DFT results

Q: What does DFT-HSE06 give for BaWN3 (No. 14)?
A: The theoretical minimum direct band gap is 2.34 eV.

Q: What does DFT-HSE06 give for SrNb2O6 (C2221)?
A: The theoretical minimum direct band gap is 4.51 eV and the theoretical SOC-corrected band gap is 4.43 eV.
Experiment gives SrNb2O6 (P21/c) a band gap of 4.18 eV (powder, UV-vis diffuse reflectance absorption edge).